Formula & Space group & Case & observed & Theory & Remark & Result \\
\hline
AlSb & F-43m & - & smallest direct gap = 2.3 eV (zincblende, 0 K, at zone centre) & HSE06 & - & theoretical least direct gap 2.32 eV \\
GaAs doped to 10^16.85 cm⁻³ with magnesium, grown at 580 °C in 10^−1 bar of hydrogen with the anion chemical potential a fraction 0.35 of the way from the anion-poor to the anion-rich limit, and subsequently annealed at 550 °C & - & - & - & VASP (PBEsol with hybrid band edges) & an upper limit & log10 of the compensating charge per cm³ 12 \\
Pt4TlAs4P2 & Cc & - & - & r2SCAN & - & energy of formation -0.5 eV/atom \\
HgSnCl6 & R-3, rhombohedral & - & - & r2SCAN+rVV10 & - & net moment 0.0 μB/atom \\
CuGaO2 with 10^18.5 zinc dopant atoms per cubic centimetre, synthesized at 1100 °C with the anion share set to 1 and the copper share to 0.5 & - & - & - & our DFT code (r2SCAN) & - & log10 of the holes per cm³ 20.16; log10 of the compensating charge per cm³ 16.17; supersaturation -0.702 eV \\
Pt2Ga & Fm-3m, cubic & - & Pt2Ga (Pmma): volume = 14.74 Å³/atom (diffraction) & PBE & - & volume 17 Å³/atom \\
Rb2ZnSi2O6 & C2221, orthorhombic & - & - & r2SCAN & - & volume 15 Å³/atom \\
DyNiB12 & F-43m, cubic & - & - & r2SCAN & - & density 5.25 g/cm³; energy above competing phases 171 meV/atom; states at Fermi level 0.14 per eV per atom \\
TlHfTeSe & P3m1 & - & - & r2SCAN & - & volume 31 Å³/atom \\
Rh & Fm-3m & (331) surface & Rh (fcc, Fm-3m): work function = 4.9 eV & PBE & - & work function 4.7 eV \\
Na3SbS4 & R3c, rhombohedral & - & - & r2SCAN & - & density 2.85 g/cm³; cohesive energy 3.14 eV/atom \\
Li3P & Fm-3m, cubic & - & Li3P (hexagonal, P63/mmc): density = 1.43 g/cm³ & r2SCAN+rVV10 & - & density 1.66 g/cm³; energy above competing phases 33 meV/atom; cohesive energy 2.86 eV/atom \\
ZnTe containing 10^19 P atoms/cm³, grown at 800 °C and anion richness 0.2 (0 = anion-poor, 1 = anion-rich) & - & - & - & our DFT code (r2SCAN) & in holes, at the solubility limit & log10 of the doping limit per cm³ 20.24 \\
LaRhSi2 & Cmcm & (001) surface & - & r2SCAN+rVV10 & - & work function 3.8 eV \\
bismoclite (BiOCl) & - & (0 0 1)-oriented surface & - & r2SCAN+D4 & - & surface energy 0.2 J/m2 \\
PbZr3Si4O16 & C222 & (101) surface & - & r2SCAN+rVV10 & - & semilocal ionisation energy 8.16 eV; semilocal electron affinity 5.35 eV \\